formula  symmetry  system  observed  functional  remark  result
CdHg4ZnS6  No. 8  (0 1 0) face, 6.1 Å film  -  PET-OMat-S (machine-learned potential)  -  surface formation energy 0.2 J/m²
Zr2TiS3Se3  -  Ta substituting for Zr (next to 3 S and 3 Se) in a sheet, 1 in 6  -  DFT-HSE06  doubtful  E_vac − EF 5.2 eV
SnSi2Ge3  No. 36  (1 1 0) face, 7.9 Å film, hydrogen-capped  -  SevenNet-0 (machine-learned potential)  -  surface formation energy with respect to the bulk and H2 molecules 0.108 J/m²
SrCu2Al3  No. 63  neutral interstitial B (B_{i}), 24-atom cell  -  DFT-r2SCAN  -  density of electronic states g(E) within roughly 0.4 eV on either side of the Fermi level 0.304 states/eV per atom
La2Au7Al3  No. 10  Si-for-Al substitution (SiAl) (next to 2 Al and 6 Au), 1 in 6  -  DFT-HSE06  -  substitution energy 0.7 eV
SrCuTeO6  No. 149  -  -  MVS  -  density of electronic states g(E) within roughly 0.4 eV on either side of the Fermi level 0.344 states/eV per atom; near-EF spin polarization 62.16 %; largest local spin magnetic moment μ_spin 0.408 μB
Ta2W2Ru  No. 139  Fe-for-Ru substitution (FeRu), 1 in 5  -  DFT-HSE06  -  substitution energy 0.7 eV
Sr8Sb5Te  No. 82  -  -  GAM  -  density of electronic states g(E) within roughly 0.4 eV on either side of the Fermi level 0.579 states/eV per atom
B2 MnPd  -  -  a = 3.15 Å (diffraction)  DFT-r2SCAN  -  lattice constant a 3.107 Å
Y8As3Te4S  No. 166  -  -  DFT-HSE06  -  bulk modulus B0 73 GPa
PdCu4Zn5  No. 123  (1 1 0) face, 8.3 Å film  -  DFT-HSE06  -  calculated energy gap 0.0 eV
Co4Ga  No. 87  -  -  MACE-MPA-0 (machine-learned potential)  -  E_f -0.1 eV per atom
KIrS2  No. 160  (11-20) face, 9.2 Å film  -  r²SCAN-L  -  EA 3.0 eV
Ti3FeRu5Si3  No. 44  -  -  rev-vdW-DF2  doubtful: the gap is so narrow that the bands may be crossed or inverted  calculated energy gap 0.0 eV
CsZnAs  No. 187  (11-20) face, 8.4 Å film  -  DFT-r2SCAN  -  EA 1.8 eV
SrMg2Rh2  No. 139  -  -  optB88-vdW  -  density of electronic states g(E) within roughly 0.4 eV on either side of the Fermi level 0.554 states/eV per atom